DFT results

DFT-r2SCAN gives Au3VTe4 [P-43m, No. 215] (remark: doubtful) an electron effective mass of 1.43 m_e.
DFT-PBEsol predicts that CdZnIn4O8 [F-43m] has a volume of 13.3 Å³/atom.
DFT-HSE06 predicts that SnPbGe2 [Pmc2_1, No. 26] (-1.6% isotropic strain within the (001) plane) has a volume of 29.4 Å³/atom.
DFT-PBEsol predicts that Ga3VO7 [R3m, No. 160] has a Debye temperature ΘD from the average sound velocity of 487.4 K.
DFT-PBEsol predicts that Ga4N2PSb [Cm, No. 8] has a volume of 18.6 Å³/atom.
PET-MAD-S 1.6 (machine-learned potential) predicts that KN3 [R-3m, No. 166] has an arithmetic mean of the Voigt and Reuss shear moduli of 6.44 GPa, a Hill-averaged Young's modulus of 17.27 GPa, a C11 of 24.98 GPa, a C12 of 7.74 GPa, a C13 of 15.17 GPa and a C33 of 51.97 GPa.
DFT-r2SCAN predicts that ordered Ga0.2Al0.8As0.8Sb0.2 [I-4m2, No. 119] has a hole effective mass (harmonic mean over directions) of 0.236 m_e.
MACE-MPA-0 (machine-learned potential) predicts that Bi4O4TeS [Cmmm, No. 65] has an arithmetic mean of the Voigt and Reuss shear moduli of 20.63 GPa, a Hill-averaged Young's modulus of 57.38 GPa, a Γ-point frequency of the computational cell's topmost phonon branch of 463.5 cm-1, a polycrystalline Poisson's ratio ν (Hill average) of 0.391, a vL (polycrystal) of 3.546 km s⁻¹ and a polycrystalline shear wave velocity of 1.501 km s⁻¹.
HISS predicts that TiAgAl [P63/mmc] has a lowest optical-branch frequency at the BZ center (negative for an imaginary mode) of 88.28 cm-1.
PET-OMat-S (machine-learned potential) gives Na3Sr3AsSb2 [P-62m, No. 189] (P = 1.5 GPa) a lowest optical-branch frequency at the BZ center (negative for an imaginary mode) of 86.23 cm-1.
DFT-PBEsol gives ScHfTi4 [P-6, No. 174] a bulk modulus B0 of 103 GPa.
DFT-r2SCAN gives ZnHfO3 [R3c, No. 161] an electron effective mass of 0.41 m_e.
Experiment gives unstrained YTaO4 (C2/c) an optical gap of 5.0 eV (single crystal, absorption edge from Tauc plots of polarized transmittance). DFT (LDA) predicts that M-YTaO4 [C2/c, No. 15] (uniaxially strained by +3% along [100], zero transverse strain) has a calculated lowest direct band-gap energy E_dir of 4.222 eV.
DFT-PBEsol predicts that Al4NAs3 [Amm2, No. 38] (+1.5% (001) biaxial strain, out-of-plane dimension fixed) (remark: doubtful: the average over energy may be far from the value at the Fermi level itself, and can even change the other way) has a density of states within about 0.2 eV of the Fermi energy of 0.136 states/eV per atom.
DFT (LDA) predicts that CsZnInBr4Cl2 [C2, No. 5] (remark: doubtful: it includes the strain energy of another functional's geometry) has a mixing energy relative to CsZnInCl6 and CsZnInBr6 in the P312 structure of -0.716 meV atom⁻¹.
r²SCAN-L gives MoNb2CN2 [I4/mmm, No. 139] a density of states within about 0.2 eV of the Fermi energy of 0.570 states/eV per atom.
rVV10 gives HfZrSnS6 [R3, No. 146] (remark: without LO-TO splitting) a highest-frequency Γ mode without LO–TO splitting of 316 cm-1.
PET-OMat-S (machine-learned potential) gives Mg2NiAg3 [R-3m, No. 166] a bulk modulus B0 of 80 GPa.
Experiment gives CO2 (alpha-CO2 (cubic), Pa-3) a highest zone-centre phonon of 2344 cm⁻¹ (film, 65 K, infrared transmission spectroscopy). r²SCAN+D3(BJ) gives CO2 [Pnma, No. 62] (P = 1 GPa) (remark: without LO-TO splitting) a highest-frequency Γ mode without LO–TO splitting of 2422 cm-1.
MACE-MPA-0 (machine-learned potential) predicts that InAgCu2Sn8 [I4/mmm] has a lowest optical-branch frequency at the BZ center (negative for an imaginary mode) of 26.37 cm-1.
rVV10 gives ZrTi2Se6 [P-3m1, No. 164] a density of states within about 0.2 eV of the Fermi energy of 0.279 states/eV per atom, an arithmetic mean of the Voigt and Reuss shear moduli of 23.14 GPa, a Hill-averaged Young's modulus of 57.66 GPa, a C11 of 104.4 GPa, a C12 of 24.68 GPa and a C13 of 15.58 GPa.
MACE-MPA-0 (machine-learned potential) predicts that ZrV2N3 [R32, No. 155] has an arithmetic mean of the Voigt and Reuss shear moduli of 118.4 GPa, a Hill-averaged Young's modulus of 303.8 GPa, a C11 of 402.0 GPa, a C12 of 138.7 GPa, a C13 of 146.8 GPa and a C33 of 434.2 GPa.
PBEsol+D3(BJ) predicts that ordered Ga0.25Al0.75As0.25Sb0.75 [Amm2, No. 38] (P = 1 GPa) has a volume of 26.2 Å³/atom.
SevenNet-l3i5 (machine-learned potential) predicts that HfNi2Si3 [P-4m2, No. 115] has a C44 of 31.13 GPa, a polycrystalline Poisson's ratio ν (Hill average) of 0.399, a vL (polycrystal) of 5.356 km s⁻¹, a polycrystalline shear wave velocity of 2.198 km s⁻¹ and a Debye temperature ΘD from the average sound velocity of 301.2 K.
DFT-r2SCAN gives Sc3SbBi2 [P-3m1, No. 164] (cell parameters taken from Y3SbBi2) an average nearest-neighbor distance of 3.130 Å and a mean distance d_avg of the 6 nearest atoms from the Sc site of 3.143 Å.
PET-OMat-S (machine-learned potential) predicts that KLiZnTe2 [I-4m2, No. 119] has a formation enthalpy of -0.87 eV/atom.
DFT-PBEsol gives HgPb2I3Cl [Cm, No. 8] a hole effective mass (harmonic mean over directions) of 0.916 m_e, an arithmetic mean of the Voigt and Reuss shear moduli of 2.54 GPa, a Hill-averaged Young's modulus of 6.38 GPa, a Γ-point frequency of the computational cell's topmost phonon branch of 148.3 cm-1, a polycrystalline Poisson's ratio ν (Hill average) of 0.254 and a vL (polycrystal) of 1.184 km s⁻¹.
MACE-MPA-0 (machine-learned potential) predicts that NiAgCu2 [P4mm, No. 99] has a bulk modulus B0 of 125 GPa.
DFT-r2SCAN predicts that ordered BaGaTa0.5Nb0.5O5 [P-1, No. 2] (+2.4% isotropic strain within the (001) plane) (remark: without LO-TO splitting) has a highest-frequency Γ mode without LO–TO splitting of 877 cm-1.
MACE-MPA-0 (machine-learned potential) gives Ba4O3 [P-43m, No. 215] a formation enthalpy of -2.14 eV/atom.
DFT-r2SCAN predicts that MgZnO2 [P4/mmm] (+3% uniaxial strain along [110]) has an E_strained − E_unstrained of 4.705 meV atom⁻¹ and a tension-positive uniaxial stress of 5.162 GPa.
evGW0@r²SCAN predicts that ordered Cd0.5Zn0.5S0.25Se0.75 [R3m, No. 160] has a calculated lowest direct band-gap energy E_dir of 1.774 eV.